Simulation summary

[GGA-PBEsol] tetragonal Sr4Sb4Bi3P (space group I4mm): volume = 33.3 Å³ per atom
[GGA-PBEsol] monoclinic YCo2Au2As2 (yttrium cobalt gold arsenide) (space group Pm): volume = 16.4 Å³ per atom
[GGA-PBE] monoclinic ordered Al0.25In0.5Ga0.25P0.25As0.75 (space group Pm): volume = 26.1 Å³ per atom
[MACE-MPA-0 (machine-learned potential)] HfZrTi2NbN5 (space group Imm2): volume = 10.9 Å³ per atom
[GGA-PBEsol] NiCO3 (space group R-3c) (remark: not the ground state): volume = 8.7 Å³ per atom [measured: volume 8.98 Å³/atom (diffraction)]
[GGA-PBE] tetragonal CrMo5Si2 (chromium molybdenum silicide) (space group P-4m2): volume = 14.3 Å³ per atom
[PET-OMat-S (machine-learned potential)] orthorhombic intermetallic Co3Cu3Sn2 (space group Pmm2): volume = 13.5 Å³ per atom
[MACE-MPA-0 (machine-learned potential)] cubic cobalt (Co) (space group Fm-3m): volume = 10.9 Å³ per atom [measured: volume 11.13 Å³/atom (diffraction)]
[MACE-MPA-0 (machine-learned potential)] orthorhombic Mo3Fe2CoB3 (molybdenum iron cobalt boride) (space group Amm2): volume = 10.2 Å³ per atom
[PBE+D3(BJ)] trigonal zirconium ditelluride (ZrTe2) (space group P-3m1): volume = 28.4 Å³ per atom
[EAM (force field)] CuPt (space group P4/mmm): volume = 12.8 Å³ per atom
[GGA-PBEsol] K2Na2OI2 (space group I4/mmm) (remark: doubtful: it relaxed to a cell whose proportions differ from the given one's by over 8%): volume = 30.4 Å³ per atom
[GGA-PBEsol] Cd2SnO4 (space group Pbam): volume = 12.7 Å³ per atom [measured: volume 12.51 Å³/atom (diffraction)]
[MACE-MPA-0 (machine-learned potential)] hexagonal ordered W0.25Mo0.75N (space group P-6m2): volume = 9.9 Å³ per atom
[PET-OMat-S (machine-learned potential)] Si7Ge (space group P-43m): volume = 20.8 Å³ per atom
[SevenNet-0 (machine-learned potential)] reidite (zirconium orthosilicate) (space group I4_1/a): volume = 10.1 Å³ per atom [measured: volume 9.81 Å³/atom (diffraction)]